DFT results

tetragonal MgCdSi2P4 [I-4] | G0W0 with spin-orbit coupling | calculated band gap: 2.31 eV
cubic Pb8Ti7GeO24 [Pm-3m] | HSE06 hybrid DFT | calculated band gap: 2.71 eV
Hf4CoAg [P4/mmm] | r2SCAN meta-GGA | calculated band gap: 0.00 eV
triclinic LaCuW2O8 [P-1] | r2SCAN meta-GGA | calculated band gap: 1.48 eV
rhombohedral PbSnTeSe [R3m] | HSE06 hybrid DFT | calculated band gap: 0.43 eV
monoclinic Li16NiFe8B7O32 [C2] | HSE06 hybrid DFT | calculated band gap: 3.44 eV
VNiGa [P63/mmc] | r2SCAN meta-GGA | calculated band gap: 0.00 eV
zinc-blende boron antimonide, spin-unpolarized | r²SCAN+rVV10 | calculated band gap: 0.81 eV
M′-samarium tantalate | HSE06 hybrid DFT (remark: 4f levels left out) | calculated band gap: 5.63 eV [observed: SmTaO4 (monoclinic): optical gap = 3.68 eV (diffuse reflectance)]
tetragonal Sr2MgTeO6 | r²SCAN+rVV10 | calculated band gap: 3.59 eV
C [Fd-3m] | r2SCAN meta-GGA | calculated band gap: 4.36 eV [observed: band gap = 5.4 eV (diamond, 0 K)]
monoclinic Ag3Rh2IrS6 [C2/m] | HSE06 hybrid DFT | calculated band gap: 1.60 eV
Ga3AlSe4 [P63mc] | DD-RSH-CAM with spin-orbit coupling | calculated band gap: 2.14 eV
margarosanite (Ca2PbSi3O9) | HSE06 hybrid DFT | calculated band gap: 5.78 eV
cubic zinc thioaluminate [Fd-3m] | r2SCAN meta-GGA | calculated band gap: 2.92 eV [observed: band gap = 3.42 eV (spinel)]
tetragonal Cs3ZnBr5 [I4/mcm] | r²SCAN+rVV10 | calculated band gap: 4.38 eV
monoclinic sodium antimony disulfide [C2/m] | r2SCAN meta-GGA | calculated band gap: 0.61 eV [observed: NaSbS2 (C2/c): optical gap = 1.73 eV (at room temperature, by diffuse reflectance, on a powder)]
cubic Mg3HgTe4 [P-43m] | DD-RSH-CAM with spin-orbit coupling | calculated band gap: 2.23 eV
rhombohedral sodium gadolinium sulfide [R-3m] | HSE06 hybrid DFT | calculated band gap: 3.24 eV [observed: NaGdS2 (R-3m): band gap = 3.76 eV (doped, band edge in photoluminescence excitation)]
defect chalcopyrite cadmium indium selenide [I-4] | HSE06 hybrid DFT | calculated band gap: 1.85 eV [observed: band gap = 1.3 eV (β, indirect, absorption edge)]
monoclinic SrPbCdO4 [P2/m] | HSE06 hybrid DFT | calculated band gap: 2.14 eV
triclinic Ca4HfN4 [P-1] | HSE06 hybrid DFT | calculated band gap: 2.14 eV
tetragonal Pr24Mg7Mo [P4/mmm] | DFT (PBEsol) (remark: 4f levels left out) | calculated band gap: 0.00 eV
CrVO4-type indium phosphate | HSEsol | calculated band gap: 4.58 eV [observed: band gap = 4.5 eV (orthorhombic)]